DFT results

* Pb₂MnVO₆ [Cm, monoclinic]: r²SCAN+U+rVV10 maximum local magnetic moment 3.24 Bohr magnetons, saturation magnetic polarisation Js 0.00 T, energy gain of the FM state over the most stable alternative spin configuration -2 meV per magnetic atom
* Lu5Mg24 [I-43m]: r2SCAN E_form -0.03 eV/atom
* MgCdSe2 [I-42d]: r²SCANh calculated E_gap 2.67 eV
* CrCO₃ [P2₁/m, monoclinic]: r²SCAN+U volume per atom 10.7 Å3/atom
* NaAg₃Se₂ [C2/m, monoclinic]: r2SCAN magnetic moment per atom 0.00 μ_B/atom
* Sr(IO₃)₂ [C2/c, monoclinic]: PBE volume per atom 17.9 Å3/atom [experimental value: Sr(IO3)2 (P-1): volume = 16.06 Å³/atom (296 K, diffraction)]
* PdCl₂ [I4/m, tetragonal]: PBE magnetic moment per atom 0.00 μ_B/atom
* PtRuO4 [Cmmm]: r2SCAN ρ 9.30 g cm⁻³, atomisation energy per atom 4.81 eV/atom, Fermi-level density of states 0.056 per eV per atom
* LiNiSn [Cmcm]: r2SCAN E_form -0.19 eV/atom
* ZrTiGe [P4/nmm]: r2SCAN maximum local magnetic moment 0.76 Bohr magnetons, saturation magnetic polarisation Js 0.19 T, magnitude of the spin polarization at the Fermi level 12 %, energy gain of the FM state over the most stable alternative spin configuration 1 meV per magnetic atom
* Cs₂ScF₅ [P4/mmm, tetragonal]: r2SCAN calculated minimum direct band gap 7.26 eV
* FeAs₂ [Pnnm, orthorhombic]: PBE E_form -0.26 eV/atom [experimental value: formation enthalpy = -86 kJ/mol, or -0.2971 eV/atom (powder, high-temperature calorimetry by Stolyarova)]
* NiCN₂ [Pnnm, orthorhombic]: r²SCAN+rVV10 calculated E_gap 1.65 eV
* BeAl₃ZrN₅ [R3m, rhombohedral]: HSE06 calculated E_gap 2.99 eV
* Cs₃AgAu₂Sb₂ [C2/m, monoclinic]: HSE06 calculated E_gap 1.59 eV
* SrAlBO4 [I-4]: r2SCAN ρ 3.56 g cm⁻³, formation energy with respect to competing phases 38 meV atom⁻¹, atomisation energy per atom 6.37 eV/atom